{"formula": "fluorite-type CoSi2", "sg": "Fm-3m", "case": "(111) surface, 9.2 Å film", "xc": "LDA", "electronic density of states near the Fermi level (within about 0.2 eV) [states/eV per atom]": 0.672}
{"formula": "Hf2ZrTaSe8", "sg": "No. 10", "case": "tin incorporated on the hafnium sublattice (site 2 of 2), 1 in 4", "xc": "PBE+D3(BJ)", "energy of substitution [eV]": 3.5}
{"formula": "ZrTiP2Cl2", "case": "ultrathin sheet", "xc": "r²SCAN", "remark": "doubtful", "ionization energy [eV]": 6.8}
{"formula": "TlVO3", "sg": "No. 57", "xc": "PBEsol", "a [Å]": 5.168, "b-axis length [Å]": 10.96, "c-axis length [Å]": 5.761, "density [g/cm^3]": 6.177, "average nearest-neighbor distance [Å]": 1.906, "minimum nearest-neighbour distance [Å]": 1.638, "experiment": "a = 5.16, b = 11.22, c = 5.73 Å (X-ray diffraction, on the paper's own axes), density = 6.09 g/cm³ (290 K)"}
{"formula": "alpha-BeI2", "sg": "Ibam", "case": "B substituting for Be, 10% B", "xc": "PBE+D3(BJ)", "remark": "doubtful", "total magnetic moment per cell [Bohr magnetons]": 1}
{"formula": "CaPbF4", "sg": "R-3m", "case": "neutral F vacancy (next to 1 Ca, 6 F and 3 Pb), under -1% of biaxial strain in the (0001) plane ({111} on the underlying cubic axes), 24-atom cell", "xc": "PBEsol", "remark": "doubtful", "total magnetic moment per cell [Bohr magnetons]": 0.124, "maximum spin magnetic moment on a single atom [Bohr magnetons]": 0.013}
{"formula": "InGaAsSb", "sg": "No. 156", "case": "silicon incorporated on the gallium sublattice, 1 in 9", "xc": "PET-OMat-S (machine-learned potential)", "energy of substitution [eV]": 1.1}
{"formula": "WSeS", "sg": "No. 187", "xc": "LDA", "calculated maximum bandgap in the neighbourhood of the Fermi energy [eV]": 0.509, "calculated gap between the highest occupied and lowest unoccupied levels [eV]": 0.509, "experiment": "WSeS (P3m1): optical gap = 1.84 eV (film, 1 layer, photoluminescence band centre)"}
{"formula": "ordered Ga0.2Al0.8Sb", "sg": "No. 160", "case": "neutral antisite gallium on the aluminum sublattice (site 2 of 4), 40-atom cell", "xc": "HSEsol", "calculated maximum bandgap in the neighbourhood of the Fermi energy [eV]": 1.268, "calculated gap between the highest occupied and lowest unoccupied levels [eV]": 1.268, "experiment": "Ga0.2Al0.8Sb (alloy, F-43m): band gap = 1.49 eV (300 K, cast ingot, p-type 8.6e17 to 2.8e18 cm-3, optical)"}
{"formula": "ZnPb3O4", "sg": "No. 99", "case": "indium incorporated on the lead sublattice (site 3 of 3), 16.7% In", "xc": "r²SCAN", "total magnetic moment per cell [Bohr magnetons]": 1, "maximum spin magnetic moment on a single atom [Bohr magnetons]": 0.296}
{"formula": "Y3ScHfZrO10", "sg": "Cm", "xc": "r²SCAN", "average volume per atom [Å³/atom]": 15}
{"formula": "GeSiN2O", "sg": "No. 8", "case": "neutral nitrogen vacancy (next to 2 Ge and 1 Si), 30-atom cell", "xc": "LDA", "total magnetic moment per cell [Bohr magnetons]": 1, "maximum spin magnetic moment on a single atom [Bohr magnetons]": 0.177}
{"formula": "ordered Ge0.5Si0.5O2", "sg": "No. 65", "case": "(010) facet, 12.3 Å film", "xc": "r²SCAN", "electron affinity (EA) [eV]": 5.1}
{"formula": "Al5In3P3As2Sb3", "sg": "No. 6", "xc": "LDA", "remark": "doubtful: it includes the strain energy of another functional's geometry", "formation energy [eV atom⁻¹]": -0.2}
{"formula": "NiAs-type NiBi", "case": "(10-10) facet, 7.1 Å film", "xc": "PBEsol", "work function Φ [eV]": 4.3}
{"formula": "1T-CrTe2", "sg": "P-3m1", "xc": "LDA", "magnetic moment [μB per atom]": 0.8, "experiment": "saturation moment per atom = 0.5667 μB"}
{"formula": "GaAlAsSb", "sg": "No. 6", "xc": "PET-OMat-S (machine-learned potential)", "formation energy [eV atom⁻¹]": -0.3}
{"formula": "Sn3S2Se4", "sg": "No. 12", "case": "ultrathin sheet, 2 layers", "xc": "r²SCAN+D3(BJ)", "calculated lowest direct bandgap [eV]": 1.330}
{"formula": "ordered Mg0.25Cd0.75", "case": "film with its surfaces parallel to the (111) planes, about 10 Å thick, with Pd for the outermost Cd", "xc": "PBEsol", "calculated bandgap energy [eV]": 0.0}
{"formula": "WMoC", "sg": "No. 14", "xc": "PET-MAD-S 1.6 (machine-learned potential)", "bulk modulus B [GPa]": 296}
{"formula": "Ag2NiSn", "sg": "No. 31", "case": "(100) facet, 6.8 Å film", "xc": "SevenNet-l3i5 (machine-learned potential)", "surface energy [J/m²]": 0.8}
{"formula": "D023 ZrAl3", "sg": "No. 139", "case": "(100) facet, 4.0 Å film", "xc": "PBE", "work function Φ [eV]": 4.0, "experiment": "ZrAl3 (phase not stated): work function = 3.31 eV (1400 K, approximate)"}
{"formula": "TiGeSi", "sg": "No. 22", "xc": "PBE", "average volume per atom [Å³/atom]": 15}
{"formula": "MgZrN2", "sg": "No. 166", "xc": "HSE06@PBE", "calculated bandgap energy [eV]": 2.2}
{"formula": "BiSbSTe2", "sg": "No. 160", "case": "ultrathin sheet, 1 layer", "xc": "r²SCAN+rVV10", "remark": "doubtful", "ionization energy [eV]": 5.3}
{"formula": "zinc-blende Si0.5Ge0.5", "case": "(110) facet, 9.9 Å film, hydrogen-capped", "xc": "PBE0@PBE", "ionization energy [eV]": 5.3}
{"formula": "CsCl-type MgY", "case": "(110) facet, 10.8 Å film", "xc": "LDA", "work function Φ [eV]": 3.9}
{"formula": "W5Mo2", "sg": "Fmmm", "case": "(100) surface, 4.7 Å film", "xc": "r²SCAN", "electronic density of states near the Fermi level (within about 0.2 eV) [states/eV per atom]": 0.825}
{"formula": "MoReS2Te2", "sg": "No. 44", "case": "neutral sulfur vacancy (next to 1 Mo and 2 Re), 24-atom cell", "xc": "r²SCAN", "average outward displacement of the defect's nearest neighbors [Å]": -0.032, "maximum host-atom displacement [Å]": 0.096}
{"formula": "CeAl2", "sg": "Fd-3m", "case": "Zr substituting for Ce, 25% Zr", "xc": "PBE", "electronic density of states near the Fermi level (within about 0.4 eV) [states/eV per atom]": 1.508, "spin polarisation near the Fermi level [%]": 40.62, "total magnetic moment per cell [Bohr magnetons]": 2.625, "maximum spin magnetic moment on a single atom [Bohr magnetons]": 0.787}
{"formula": "MnP-type NiGe", "case": "(001) facet, 11.5 Å film", "xc": "PBEsol", "work function Φ [eV]": 4.4}
{"formula": "K2PtCl4", "sg": "No. 123", "xc": "LDA", "calculated maximum bandgap in the neighbourhood of the Fermi energy [eV]": 1.638, "calculated gap between the highest occupied and lowest unoccupied levels [eV]": 1.638}